We ran HSE06@PBE on GaAlO3 (R32) and found that its calculated energy band gap is 5.86 eV. Experiment gives GaAlO3 (alloy, R-3c) a band gap of 6.45 eV (film, XPS energy-loss onset).

We ran PBEsol on hollandite KRu4O8 ([001] axis strained uniaxially by +0.5%) and found that its near-Fermi-level density of states (DOS, window half-width ≈ 0.4 eV) is 0.692 states/eV per atom.

When Sc2Ti2O7 (Fd-3m) is calculated with MACE-MPA-0 (machine-learned potential), the B_0 is 192 GPa.

We ran r2SCAN on LaTiSi2 (Pmn2_1) ((001) biaxial strain, ε = -0.5%) and found that its near-Fermi-level density of states (DOS, window half-width ≈ 0.2 eV) is 0.599 states/eV per atom.

When Nb3Co8Al (R3m) is calculated with PBEsol, the near-Fermi-level density of states (DOS, window half-width ≈ 0.4 eV) is 1.407 states/eV per atom, the spin polarization near the Fermi level is -8.32 % and the highest spin magnetic moment among all atomic sites is 0.244 μ_B.

When MgCdTi2O6 (R3) (-1.2% uniaxial strain along [1-100]) is calculated with SevenNet-l3i5 (machine-learned potential), the V/N is 11.3 Å³ per atom.

We ran PBE on HfTiNbN3 (P3m1) and found that its formation energy is -1.50 eV per atom.

When Ta2AsP (P-6m2) is calculated with PBE (remark: doubtful: it includes the strain energy of another functional's geometry), the formation energy is -0.74 eV per atom.